Simulation summary

zinc oxide (-2% uniaxial strain along [1-100]) was studied in SevenNet-l3i5 (machine-learned potential), where its V/N equals 12.3 Å^3/atom. Experimentally, unstrained ZnO (P63mc) has a volume of 11.80 Å³/atom (diffraction).
Pt2SiGe (Pmc21) was studied in PET-OMat-S (machine-learned potential), where its V/N equals 16.1 Å^3/atom.
demicheleite-(Cl) (bismuth sulfochloride) (Pnma, no. 62) was studied in r²SCAN+D3(BJ), where its V/N equals 25.7 Å^3/atom. Experiment gives it a volume of 25.79 Å³/atom (diffraction).
Within GGA-PBEsol, cubic perovskite MoBaO₃ is found to have a V/N of 13.0 Å^3/atom.
nickeline (nickel arsenide) (P6₃/mmc, no. 194) was studied in AM05, where its V/N equals 14.0 Å^3/atom. Measurements on NiAs (P63/mmc) find a volume of 14.07 Å³/atom (diffraction).
Within PET-OMat-S (machine-learned potential), MnPt5Ni6 (P4/mmm) (+1% biaxial strain in the (001) plane) is found to have a V/N of 13.2 Å^3/atom.
Within GGA-PBEsol, Al3GaO6 (R3) is found to have a V/N of 8.8 Å^3/atom.
Within SevenNet-l3i5 (machine-learned potential), strontium carbonate (Pnma, no. 62) is found to have a V/N of 14.9 Å^3/atom. In the lab, it shows a volume of 12.95 Å³/atom (diffraction).
Within GGA-PBEsol, Ni₃Ti₃GeSi₂ (P-62m, no. 189) (at 12 GPa) is found to have a V/N of 12.3 Å^3/atom.
Within LAK, V₄BiLiO₁₂ (P-1, no. 2) (at 10 GPa) is found to have a V/N of 11.1 Å^3/atom.
Within GGA-PBEsol, FeCoPd2 (Fm-3m) is found to have a V/N of 13.1 Å^3/atom.
Within PET-OMAD-S (machine-learned potential), NbTaRb₂O₆ (Fm-3m, no. 225) (at 2.5 GPa) is found to have a V/N of 12.9 Å^3/atom.
NbHfO₄ (P-4m2, no. 115) (+3.6% uniaxial strain along [001]) was studied in PET-OMAD-S (machine-learned potential), where its V/N equals 10.8 Å^3/atom.
Na3BiSe3 (P213) (at 1 GPa) was studied in PET-OMat-S+D3(BJ) (machine-learned potential), where its V/N equals 23.3 Å^3/atom.
Within EAM (force field), Cu₆Ni₂Pt₃Co (Pmm2, no. 25) is found to have a V/N of 11.7 Å^3/atom.
ScYO3 (R3c) was studied in GGA-PBE, where its V/N equals 13.1 Å^3/atom.
Within GGA-PBE, PZO (Amm2, no. 38) (+1% biaxial strain in the (001) plane) is found to have a V/N of 15.2 Å^3/atom. When unstrained PbZrO3 (Amm2) is measured, the volume is 14.36 Å³/atom (diffraction).
Ir₂TiZn (Fm-3m, no. 225) (-2.4% biaxial strain in the (111) plane) was studied in GGA-PBE, where its V/N equals 13.9 Å^3/atom.
aluminum nitride was studied in r²SCAN+D3(BJ), where its V/N equals 10.4 Å^3/atom. Experimentally, it has a volume of 10.43 Å³/atom (diffraction).
InGa3O6 (R3) (-1.5% uniaxial strain along [0001]) was studied in PET-MAD-S 1.6+D3(BJ) (machine-learned potential), where its V/N equals 10.2 Å^3/atom.
Rb₃Sb₂Cl₉ (P321, no. 150) was studied in DFT-LDA, where its V/N equals 28.8 Å^3/atom.
Within GGA-PBE, cubic KTO (-1% biaxial strain in the (001) plane) is found to have a V/N of 12.9 Å^3/atom. Measurements on unstrained KTaO3 (Pm-3m) find a volume of 12.69 Å³/atom (298 K, diffraction).
Pt (Fm-3m) was studied in GFN1-xTB (tight binding), where its V/N equals 17.3 Å^3/atom. Experiment gives it a volume of 15.08 Å³/atom (diffraction).
h-BN (P63/mmc) was studied in optB88-vdW, where its V/N equals 9.0 Å^3/atom. As measured, it has a volume of 9.04 Å³/atom (diffraction).